With PBE, we obtain for SrCaTa2O6 in I-42m a density of states within about 0.2 eV of the Fermi level of 0.271 states/eV per atom. With r2SCAN, we obtain for Sr2AsH in P4/mmm (-3% biaxial strain in the (001) plane) (remark: doubtful) a density of states within about 0.2 eV of the Fermi level of 0.016 states/eV per atom. Calculations on SiGe in P3m1 (-0.75% uniaxial strain along [0001]) with PET-OMat-S (machine-learned potential) yield a volume of 21.9 Å³ per atom. When NdVO3 (Pm-3m) is measured, the volume is 11.77 Å³/atom (diffraction). Calculations on NdVO3 in Pm-3m with PBEsol yield a volume of 11.0 Å³ per atom. Calculations on zinc-blende gallium antimonide (+3% biaxial strain in the (001) plane) with MACE-MPA-0 (machine-learned potential) yield a lowest optical phonon at the zone centre (negative if imaginary) of 190.1 cm⁻¹. Calculations on AlBAs2 in Cm (+1.5% biaxial strain in the (001) plane, other dimensions held) with PBEsol yield a mean distance to the nearest neighbour of 2.152 Å, a shortest distance from As to its first shell of neighbours of 1.963 Å and a longest distance from As to its first shell of neighbours of 2.634 Å. Calculations on calcite-type vanadium borate in R-3c (spins ferromagnetic) with r2SCAN (remark: doubtful: it includes the strain energy of another functional's geometry) yield a formation energy of -2.67 eV per atom. Calculations on ZrPbH3 in Cmcm with PET-OMat-S (machine-learned potential) yield a formation energy of -0.11 eV per atom. With LDA, we obtain for W2MoVS8 in Pmm2 (-1.5% biaxial strain in the (010) plane) a density of states within about 0.4 eV of the Fermi level of 0.242 states/eV per atom, an energy relative to the unstrained cell of 7.086 meV/atom and a mean in-plane stress, positive in tension of -4.664 GPa. With r²SCAN+rVV10, we obtain for Cu2TlSe2 in I4/mmm (+2.4% biaxial strain in the (100) plane) a density of states within about 0.2 eV of the Fermi level of 0.443 states/eV per atom. Calculations on LiY2Si2 in P4/mbm with PBE yield a calculated band gap of 0.00 eV. Calculations on AgIn in P-6m2 with PET-OMat-S (machine-learned potential) yield a volume of 21.5 Å³ per atom. Experimentally, unstrained Ba5In4S7Te4 (Imm2) has a band gap of 2.13 eV (optical absorption edge). Calculations on Ba5In4S7Te4 in Imm2 (+1% biaxial strain in the (001) plane) with revPBE+D3(BJ) yield a calculated band gap of 1.22 eV. Calculations on Fe2N3 in P-3m1 with PET-OMat-S (machine-learned potential) yield a volume of 8.0 Å³ per atom. With r2SCAN, we obtain for BaCaSn2O6 in P4/mmm (remark: doubtful) a hole mass (harmonic mean over directions) of 1.038 m_e. With MACE-MPA-0+D3(BJ) (machine-learned potential), we obtain for ScBiO3 in R3c a lowest optical phonon at the zone centre (negative if imaginary) of 77.79 cm⁻¹.